At the r²SCAN level, AlRu [P6_3/mmc] shows a C13 of 157.6 GPa, a C33 of 369.2 GPa, a C44 of 124.8 GPa, an isotropic Poisson ratio (VRH) of 0.274, an aggregate compressional wave velocity VP of 6.792 km s⁻¹ and an aggregate shear-wave velocity VS of 3.788 km s⁻¹. Experimentally, AlRu (Pm-3m) has a Poisson's ratio of 0.28 (polycrystal, experimental column of Table 8). According to LDA, gold [Fm-3m] has a density of states N(E) averaged over approximately EF ± 0.2 eV of 0.285 states/eV per atom and an average band velocity magnitude at EF of 13.33 10⁵ m/s.